First-principles data

K3Ag3As2 in R-3m, No. 166 | DFT (r2SCAN) | atomic volume: 27.6 Å³/atom; vs experiment: volume = 27.64 Å³/atom (diffraction)
Fe2CoPd8 in C2/m, No. 12 | EAM (force field) | atomic volume: 13.9 Å³/atom
AsOFCl2 in P2_1/c, No. 14, 1 GPa | rev-vdW-DF2 | atomic volume: 21.1 Å³/atom
Sr2Bi2S7 in Imma, No. 74 | GAM | atomic volume: 28.2 Å³/atom
LaPt12B6 in R-3m, No. 166 | DFT (r2SCAN) | atomic volume: 14.7 Å³/atom
NaAlS2 in R-3m, No. 166 | DFT (PBEsol) | atomic volume: 21.2 Å³/atom
V3NbW2Ag2 in Pmm2, at 3 GPa | DFT (PBEsol) | atomic volume: 15.0 Å³/atom
TiCoAgAl in I-4m2 | hybrid DFT (HSE06) | atomic volume: 14.3 Å³/atom
Cd2MgSbBi in Cmc2_1, No. 36 | MACE-MPA-0 (machine-learned potential) | atomic volume: 26.7 Å³/atom
Na2Cu2CaBi2 in R-3m, No. 166 | SCAN+rVV10 | atomic volume: 24.0 Å³/atom
BaPbPCl in R3m, No. 160 | optB88-vdW | atomic volume: 32.4 Å³/atom
Mn7Ga2O6 in C2/m | DFT (r2SCAN) | atomic volume: 12.3 Å³/atom